First-principles data

| compound | space group | system | method | remark | average volume per atom [Å³ per atom] | experiment |
|---|---|---|---|---|---|---|
| AlSb | F-43m | - | PET-OMAD-S+D3(BJ) (machine-learned potential) | - | 28.2 | volume = 28.86 Å³/atom (diffraction) |
| TiIrCo2 | P4/mmm | - | DFT (r2SCAN) | - | 12.3 | - |
| ScTaO4 (scandium orthotantalate) | P-4m2, tetragonal | 10 GPa | PET-OMAD-S+D3(BJ) (machine-learned potential) | - | 9.7 | - |
| MgSnO2 | P4mm, tetragonal | 4 GPa | PBE+D3 | - | 15.6 | - |
| Ga5AlN6 | Cm, monoclinic | 7.5 GPa | PET-MAD-S 1.6 (machine-learned potential) | - | 10.8 | - |
| ZnSn2GeO4 | Cm, monoclinic | -1.2% (100) biaxial strain | DFT-PBE | - | 16.7 | - |
| InGa2BN4 | Cm, monoclinic | 10 GPa | PBE+D3(BJ) | - | 10.4 | - |
| h-scandium(III) nitride | - | - | revPBE | - | 13.8 | ScN (Fm-3m): volume = 10.94 Å³/atom (diffraction) |
| AgNbN2 | R-3m, rhombohedral | - | DFT-PBE | - | 12.8 | - |
| GeSc2Se2Te2 | Pmm2, orthorhombic | - | DFT-PBE | - | 26.8 | - |
| In6SiS | P-6m2, hexagonal | - | MACE-MPA-0 (machine-learned potential) | - | 30.3 | - |
| SnCd2Se2Te | P3m1, trigonal | 3 GPa | SevenNet-0 (machine-learned potential) | - | 25.2 | - |
| W3TiS4Se4 | P-6m2 | - | GFN1-xTB (tight binding) | - | 17.6 | - |
| NbFe6Ge6 | P6/mmm, hexagonal | - | PET-OMat-S (machine-learned potential) | - | 13.5 | volume = 13.40 Å³/atom (diffraction) |
| CuBiPCl | P3m1, trigonal | - | r²SCAN+D3(BJ) | - | 21.4 | - |
| CrWVO6 | P-421m, tetragonal | +2.4% (001) biaxial strain | DFT-PBEsol | - | 10.6 | - |
| powellite (calcium molybdenum oxide) | - | -1.5% (001) biaxial strain | DFT (r2SCAN) | - | 12.7 | unstrained CaMoO4 (I41/a): volume = 12.99 Å³/atom (298 K, diffraction) |
| Sc2MoN2O2 | P-6m2, hexagonal | 2.5 GPa | DFT-PBE | - | 12.1 | - |
| RuMnPtNi | Pmmm, orthorhombic | - | DFT-PBEsol | - | 12.7 | - |
| In2Ga2S3Se | Pm, monoclinic | - | DFT-PBE | - | 24.9 | - |
| Al2Cu | P-3m1, trigonal | -2% (0001) biaxial strain | DFT (r2SCAN) | - | 13.8 | unstrained Al2Cu (I4/mcm): volume = 14.96 Å³/atom (diffraction) |
| ordered MgSe0.75Te0.25 | Cm, monoclinic | - | MACE-MPA-0+D3(BJ) (machine-learned potential) | - | 27.7 | - |
| HfWO5 | I4mm, tetragonal | - | MACE-MPA-0 (machine-learned potential) | - | 20.0 | - |
| ScGaN2 | R-3m | - | DFT-PBE | - | 10.7 | - |
| V4CN3 | Pm-3m, cubic | 7.5 GPa | DFT (r2SCAN) | - | 8.5 | - |
| CuCrTe2 | P-4m2 | - | SevenNet-0 (machine-learned potential) | - | 28.0 | - |
| PtNi4 | C2/m, monoclinic | ferromagnetic order | DFT-PBEsol | - | 11.5 | - |
| ordered GaSe0.5S0.5 | P63mc, hexagonal | -0.5% (0001) biaxial strain | PBE+D3(BJ) | - | 22.8 | - |
| CsLiAu2Cl6 | I-4m2 | - | DFT (r2SCAN) | - | 29.1 | - |
| ZrSnO4 | C2, monoclinic | - | DFT-PBE | - | 26.5 | - |
| cubic dilithium sulfide | - | +2.4% (110) biaxial strain | DFT (r2SCAN) | - | 16.1 | unstrained Li2S (Fm-3m): volume = 15.62 Å³/atom (diffraction) |
| O3-NaVO2 | - | - | DFT-PBEsol | not the ground state | 10.2 | - |